Calculated properties

When monoclinic MoTe₄W [Pm] is calculated with optB88-vdW, the electronic DOS in a window of about ±0.4 eV centered on the Fermi energy is 0.325 states/eV per atom.
We ran r2SCAN+SOC on a (100)-oriented surface of tetragonal Pb₂Ru [P4₂/mnm] (16.8 Å thick film) (remark: doubtful: it includes the strain energy of another functional's geometry) and found that its surface energy is 1.05 J m⁻².
When orthorhombic O₄SiSn [Cmmm] is calculated with PET-OMAD-S (machine-learned potential), the cell volume per atom is 9.9 Å^3/atom.
When Li substituting for Na (9-fold site) in Na6S5O [P3] (1 in 18) is calculated with PBEsol, the lattice constant a is 7.433 Å, the cell parameter along the c axis is 5.291 Å, the average nearest-neighbor distance at the doped site is 1.920 Å and the relative variation of the volume per atom is -1.248 %.
We ran r2SCAN on a (100) film of Ti2BC (about 9 Å thick (on the ordered crystal's own axes), with Hf for the outermost Ti) and found that its computed energy gap is 0.00 eV.
When Si0.5Ge0.5 (alloy, amorphous) is measured, the optical gap is 1.45 eV (film, hydrogenated a-Si,Ge:H, about 50 at.% Ge, glow discharge, Tauc plot). We ran HSE06@PBE on wurtzite GeSi and found that its computed energy gap is 0.97 eV.
We ran PBE on a (11-20) film of Bi (about 9 Å thick, with Sn for the outermost Bi) and found that its electronic DOS in a window of about ±0.2 eV centered on the Fermi energy is 0.640 states/eV per atom.
We ran PET-OMat-S (machine-learned potential) on monoclinic Pb₆S₅Se [C2/m] (remark: without LO-TO splitting) and found that its top zone-centre optical mode is 197 1/cm.
We ran PBEsol on FeW3 [Fm-3m] and found that its cell volume per atom is 14.6 Å^3/atom.
We ran PBEsol on the (100) surface of Ni2GaSb [Pmn21] (3.6 Å film) and found that its electron work function is 4.52 eV.
When a 2D slab of tantalum disulphide is calculated with PBEsol (remark: doubtful), the electronic DOS in a window of about ±0.4 eV centered on the Fermi energy is 0.441 states/eV per atom.
When neutral antisite Sb on the As sublattice (site 2 of 2) in trigonal Al₃AsSb₂ [P3m1] (supercell size: 48 atoms, reference: pure elements) is calculated with r2SCAN (remark: doubtful: it includes the strain energy of another functional's geometry), the E_form is 0.44 eV.
When a (110) film of PtAgCuZn (about 9 Å thick (on the ordered crystal's own axes)) is calculated with PBEsol, the electronic DOS in a window of about ±0.2 eV centered on the Fermi energy is 0.361 states/eV per atom.
We ran PBEsol on a (111)-oriented surface of cubic Ag₂Ru [Fm3̄m] (3.6 Å thick film) and found that its net magnetic moment μ is 0.67 μ_B/atom.
When a (001)-oriented surface of monoclinic Al₄GeO₈ [C2/m] (15.2 Å thick film) is calculated with PBE, the conduction band minimum below the vacuum level is 4.69 eV.
When rhombohedral Ni₄Pd [R3̄m] is calculated with MACE-MPA-0 (machine-learned potential), the cell volume per atom is 12.0 Å^3/atom.
When a (010)-oriented surface of TiSi2-type titanium digermanide (6.4 Å thick film) is calculated with r2SCAN+rVV10, the electron work function is 4.71 eV.
We ran PET-OMat-S (machine-learned potential) on S on the N site (site 2 of 2) in monoclinic Al₅N₆Sc [C2/m] (1-in-18 replacement) and found that its ΔE_sub is 3.56 eV.
We ran PBE on In on the Pb site in monoclinic lead(II) titanate [Pm] (1-in-6 replacement) and found that its computed largest energy gap near the Fermi level is 0.950 eV and its computed HOMO-LUMO gap is 0.227 eV.
We ran PBEsol on Mg5Zn3S6SeTe [Cm] and found that its effective mass of electrons is 0.20 m₀.
When a (001)-oriented surface of tetragonal IrNa₄O₄ [I4/m] (9.4 Å thick film) is calculated with r2SCAN+rVV10, the electron work function is 3.35 eV.
When a (100)-oriented surface of tetragonal lithium iron arsenide [P4/nmm] (5.7 Å thick film) is calculated with revPBE, the net magnetic moment μ is 0.66 μ_B/atom.
We ran PBEsol on a neutral N-site vacancy in willemite-II trisilicon tetranitride (28 atoms/cell) and found that its mean radial shift ⟨Δr⟩ of the defect's first neighbours (negative if inward) is -0.064 Å and its maximum host-atom displacement Δr_max is 0.079 Å.
In the lab, SnSe2 (P-3m1) shows a volume of 25.74 Å³/atom (diffraction). When CdI2-type stannic selenide is calculated with SevenNet-l3i5+D3(BJ) (machine-learned potential), the cell volume per atom is 26.2 Å^3/atom.
When Ni5Te8 [P-3m1] is calculated with revTPSS, the electronic DOS in a window of about ±0.4 eV centered on the Fermi energy is 0.577 states/eV per atom.
When monoclinic PtS₂Se₂Zr [Pm] is calculated with r2SCAN+D3(BJ), the ΔHf is -1.01 eV per atom.
When a (010)-oriented surface of monoclinic AlN₃Sc₂ [C2/c] (9.3 Å thick film) is calculated with PBEsol, the surface energy is 2.66 J m⁻².
When a (001)-oriented surface of monoclinic ClHg₂P₃ [C2/c] (3.7 Å thick film) is calculated with PBE, the computed minimum direct band gap is 2.287 eV.
We ran r2SCAN+rVV10 on monoclinic SSe₅Sn₂V [Cm] and found that its cell volume per atom is 24.4 Å^3/atom.
When a (112̄0)-oriented surface of trigonal C₅Ge [P3m1] (5.5 Å thick film) is calculated with rev-vdW-DF2 (remark: doubtful: it includes the strain energy of another functional's geometry), the surface energy is -0.95 J m⁻².
When unstrained PbF2 (phase not stated) is measured, the band gap is 5.8 eV (300 K). When orthorhombic plumbous fluoride [Immm] ((110) biaxial strain, ε∥ = +1.6%) is calculated with HSE06@PBE, the computed largest energy gap near the Fermi level is 5.631 eV and the computed HOMO-LUMO gap is 5.631 eV.
We ran r2SCAN on a (101̄0)-oriented surface of hexagonal Ag₃Li [P6₃/mmc] (9.8 Å thick film) and found that its electron work function is 4.13 eV.